Calculated properties

[r²SCAN+rVV10] TlReOCl₅ [Cc]: theoretical least direct gap = 0.91 eV
[HSE06 hybrid DFT] K₂B₂S₃O₁₃ [C2]: theoretical least direct gap = 7.83 eV
[HSE06 hybrid DFT] MgZn₃Se₄ [I4̄2m]: volume = 23.9 Å³ per atom
[r2SCAN meta-GGA] RhAsS [Pca21]: volume = 16.3 Å³ per atom
[r²SCAN+rVV10] K₂CuVSe₄ [Fddd]: density = 3.95 g/cm³, energy above competing phases = -17 meV/atom, cohesive energy = 3.76 eV/atom
[r2SCAN meta-GGA] K₂NaBiO₄ [P2/c]: energy to give off O2 = 1.71 eV per molecule, mass that the first step gives off as O2 = 2.9 %
[HSEsol] CsAlI₄ [Pnma]: theoretical least direct gap = 4.25 eV, density = 3.92 g/cm³, energy above competing phases = 16 meV/atom
[r2SCAN meta-GGA] SmGa [Cmcm] (remark: 4f moments left out): net moment = 0.14 μB per atom
[r²SCAN+rVV10] orthorhombic InS [Pnnm]: theoretical band gap = 1.42 eV [measured: band gap = 2.07 eV (orthorhombic, 4.2 K)]
[r2SCAN meta-GGA] Ca3LuGeSi5 [Amm2]: volume = 21.0 Å³ per atom
[r²SCAN+rVV10] Rb₂LiVO₄ [Cmc2₁]: energy of formation = -2.47 eV per atom
[GGA-PBE] Ba₂NiCl₆ [Fm3̄m]: largest atomic moment = 1.45 μB, magnetisation = 0.00 T, lead of parallel spins over the best other order = -15 meV per magnetic atom
[GGA-PBE] B1 BaTe: energy of formation = -1.82 eV per atom [measured: formation enthalpy = -269.6 kJ/mol]
[GGA-PBE] GdNi [Pm3̄m]: volume = 19.9 Å³ per atom [measured: GdNi (Cmcm): volume = 20.66 Å³/atom (diffraction)]
[constrained RPA (on r²SCAN's bands without spin)] CsMnI₃ [P6₃/mmc], bands: r2scan: repulsion U in the frontier d bands by constrained RPA = 3.7 eV, Hund's coupling J in the frontier d bands by constrained RPA = 0.46 eV, ratio U/W of the frontier d bands by constrained RPA = 1.54, ratio of the cost of moving an electron between two ions to its orbitals' spread by hopping = 5.17
[GGA-PBEsol] LaFeO₃ [R3̄c]: volume = 11.2 Å³ per atom [measured: LaFeO3 (Pnma): volume = 12.14 Å³/atom (275 K, diffraction)]
[r²SCAN+U+rVV10] Ca₂MnSbO₆ [P2₁/c]: volume = 11.6 Å³ per atom
[r2SCAN meta-GGA] GdHfTa3C5 [Cm]: density = 12.76 g/cm³, energy above competing phases = 28 meV/atom, cohesive energy = 7.93 eV/atom, states at Fermi level = 0.24 per eV per atom
[r2SCAN meta-GGA] Na3LaP2 [P-3m1]: theoretical band gap = 1.43 eV
[r2SCAN meta-GGA] Rb₂Hg₅S₆ [F222]: net moment = 0.00 μB per atom
[r2SCAN meta-GGA] KCrSnS₄ [Pm]: theoretical least direct gap = 1.76 eV
[r2SCAN meta-GGA] UGeP [P4/nmm]: theoretical band gap = 0.00 eV
[r2SCAN meta-GGA] CsCo₄GaSe₆ [F222]: net moment = 0.00 μB per atom
[r2SCAN meta-GGA] LaPtBN [P4/nmm]: density = 10.29 g/cm³, energy above competing phases = 78 meV/atom, cohesive energy = 6.40 eV/atom, states at Fermi level = 0.29 per eV per atom